DFT results

Compound	Space group	System	experiment	Functional	Remark	Result
ordered LaNiSn0.5Si0.5As	P4mm	+0.5% equibiaxial strain in (001)	-	HISS+SOC	-	DOS near EF (about ±0.2 eV) 0.425 states/eV per atom
NiSn2P3	Cm	-	-	r2SCAN	-	reflectivity R(λ = 589 nm) 41.55 %; index of refraction n for 589 nm light 3.457; optical extinction coefficient at a wavelength of 589 nm 1.948; index of refraction n for 193 nm light 1.264; optical extinction coefficient at a wavelength of 193 nm 2.320
TiTa3Co7Cu	P3m1	-	-	EAM (force field)	-	lowest ω_opt(Γ) (< 0 if imaginary) 54.63 1/cm
La4AgAuSi4	Cm	-	-	r2SCAN	-	DOS near EF (about ±0.2 eV) 0.575 states/eV per atom
LiAgPb2Te2F2	P-4m2	-	-	HSE06	-	E_f -1.24 eV per atom
Sc2AgGa2	P4/mbm	-	-	PBEsol	without LO-TO splitting	top zone-centre optical mode 275 1/cm
coesite (SiO2)	C2/c	+1% biaxial strain in the (100) plane	unstrained SiO2 (C2/c): volume 11.38 Å³/atom (diffraction)	Vashishta (force field)	-	atomic volume 12.0 Å^3/atom
RuCoAg2Al6	P3m1	-2.4% equibiaxial strain in (10-10)	-	HSEsol+SOC	-	DOS near EF (about ±0.2 eV) 0.271 states/eV per atom; strain energy per atom 14.99 meV atom⁻¹; average of the two in-plane principal stresses (tension taken as positive) -6.538 GPa
delafossite CuInO2	R-3m	+3.38% shear strain between [0001] and [11-20]	-	B3PW91	-	calculated electronic band gap 2.08 eV
Au4Ge	I-42m	using the Au4Si cell parameters	-	r2SCAN	-	average distance from each atom to its closest neighbor 2.528 Å; average Ge-site bond length (8 nearest neighbors) 2.535 Å
Pd8Ni3Pt	P1	+1.6% [100] uniaxial strain	-	EAM (force field)	-	atomic volume 14.0 Å^3/atom
CaMgCo4	F-43m	+1.5% [001] uniaxial strain	-	PBEsol	-	DOS near EF (about ±0.2 eV) 1.216 states/eV per atom; spin polarization near EF -73.79 %; maximum local spin moment 1.484 Bohr magnetons; magneto-crystalline anisotropy energy per atom (positive values indicate an easy axis) 0.024 meV atom⁻¹; magnetocrystalline anisotropy constant K (K > 0 for an easy axis) 0.280 MJ/m³; M_orb for the most magnetic atomic species 0.096 Bohr magnetons
Sr4Al5Cd	Amm2	-	-	r2SCAN	-	Debye temperature ΘD from the average sound velocity 277.9 K
YScGa2O6	P-3	-	-	PBEsol	-	calculated direct gap Eg,dir 2.921 eV
FeNi5As	P4/mmm	-	-	PBEsol+DMFT	-	largest long-lived d-shell local moment in the paramagnetic state 2.693 Bohr magnetons; largest instantaneous d-shell moment m_inst 2.864 Bohr magnetons
Zr3As4	I-43d	-2.4% [001] uniaxial strain	-	r2SCAN	-	crystal density 7.066 g/cm³; average distance from each atom to its closest neighbor 2.748 Å; distance from arsenic to the closest atom in its first coordination shell 2.738 Å; distance from arsenic to the furthest atom in its first coordination sphere 3.107 Å; strain averaged over the two transverse directions 0.677 %